DFT results

* VWO<sub>5</sub> in Pmn2<sub>1</sub>, -2.4% biaxial strain in the (001) plane: GGA-PBEsol volume per atom 12.3 Å^3/atom
* PbCdSe<sub>2</sub> in R-3m: PET-OMAD-S (machine-learned potential) E<sub>form</sub> -0.50 eV/atom
* MnFePtNi in Pmmm, +3% biaxial strain in the (010) plane: GGA-PBEsol (remark: not the ground state) DOS within ~0.2 eV of E<sub>F</sub> 1.281 states/eV per atom, average Fermi velocity 2.767 10⁵ m/s, spin polarization near E<sub>F</sub> 26.87 %, maximum local spin moment 2.757 μ_B, average in-plane stress (tensile positive) 6.563 GPa
* rock-salt lead(II) telluride, at 6 GPa: GGA-PBEsol volume per atom 30.1 Å^3/atom; vs expt.: PbTe (Fm-3m) at ambient pressure: volume 33.61 Å³/atom (298 K, diffraction)
* ZrTiGe<sub>2</sub>Si<sub>2</sub> in F222, +1.5% biaxial strain in the (001) plane: GGA-PBEsol DOS within ~0.2 eV of E<sub>F</sub> 0.360 states/eV per atom, total energy per atom referenced to zero strain 6.364 meV/atom, average in-plane stress (tensile positive) 4.044 GPa
* BaSrTi<sub>2</sub>O<sub>6</sub> (BST50) in P4/mmm, P4/mmm order with 33% unlike pairs: GGA-PBE E − E(Fm-3m ordering) -6.744 meV/atom
* zinc-blende cuprous chloride in F-43m: r²SCAN conduction-band effective mass 0.27 m0; vs expt.: electron mass 0.4 m_e (cubic (Td), single crystal)
* TaAl in Pm-3m: LDA volume per atom 15.9 Å^3/atom
* InGaCuO<sub>4</sub> in R3m, +1.5% uniaxial strain along [11-20]: PET-OMat-S (machine-learned potential) volume per atom 12.0 Å^3/atom
* rutile-type chromium dioxide: LDA (remark: not the ground state) volume per atom 9.0 Å^3/atom; vs expt.: volume 9.50 Å³/atom (diffraction)
* Pb<sub>3</sub>HfZrO<sub>7</sub> in I4mm: GGA-PBE theoretical E<sub>g</sub> 2.00 eV
* PdNi in R-3m, -2% biaxial strain in the (0001) plane: WC theoretical E<sub>g</sub> 0.00 eV